* Cd₄As₂I₃ in Pa3̄, cubic, on the r2SCAN+rVV10 structure: G₀W₀@r2SCAN calculated band gap 2.4 eV
* BiAgP₂Se₆ in R3̄, rhombohedral, on the r2SCAN+rVV10 structure: r2SCAN0 calculated band gap 2.9 eV [experiment: band gap = 1.6 eV (an indirect gap, at 20 K, by optical transmission, on a thin flake)]
* HoPO₄ in I4₁/amd, tetragonal: r2SCAN0 (remark: 4f levels left out) calculated band gap 9.3 eV
* KBiSe2 in R-3m: r2SCANh calculated band gap 1.9 eV [experiment: band gap = 1.09 eV (powder, diffuse reflectance)]
* AuRbI₃ in C2/m, monoclinic, on the r2SCAN+rVV10 structure: G₀W₀@r2SCAN, plus r2SCAN's shift by spin-orbit coupling calculated band gap 1.0 eV [experiment: band gap = 1.11 eV (distorted double perovskite, monoclinic, powder absorption spectroscopy)]
* V₂CaO₆ in C2/m, monoclinic, on the r2SCAN structure: HISS calculated band gap 5.3 eV
* CdNa₂Ge₂S₆ in Cc, monoclinic, on the r2SCAN structure: QSGW with the vertex calculated band gap 4.3 eV
* SrHI₃O₉ in P2₁/c, monoclinic: hybrid DFT (HSE06) calculated band gap 4.7 eV
* CdK₃B₅O₁₀ in P2₁/c, monoclinic, on the r2SCAN structure: TASK calculated band gap 6.2 eV
* n = 2 Ruddlesden–Popper Ti₂Sr₃O₇, on the r2SCAN structure: B3LYP calculated band gap 3.8 eV [experiment: band gap = 3.44 eV (powder, 295 K, diffuse reflectance)]
* claudetite I (As₂O₃): HSEsol calculated band gap 5.1 eV [experiment: band gap = 4.0 eV (monoclinic)]
* TiOBr in Pmmn: r2SCAN+U+rVV10 calculated band gap 1.3 eV [experiment: band gap = 1.65 eV]
* zircon-type VHoO₄: r2SCAN0 (remark: 4f levels left out) calculated band gap 5.7 eV [experiment: band gap = 3.79 eV (optical absorption)]
* melilite-type CdSr₂Ge₂OS₆: r2SCAN+D3 calculated band gap 3.0 eV [experiment: band gap = 3.13 eV (powder, 295 K, diffuse reflectance)]
* orthorhombic Sb₂Se₃ in Pnma, orthorhombic: B3LYP calculated band gap 1.9 eV [experiment: band gap = 1.2 eV (orthorhombic, 0 K, approximate)]
* alpha-Zn3P2 in P42/nmc, on the r2SCAN structure: r2SCAN0 calculated band gap 2.0 eV [experiment: band gap = 1.5 eV (300 K, direct)]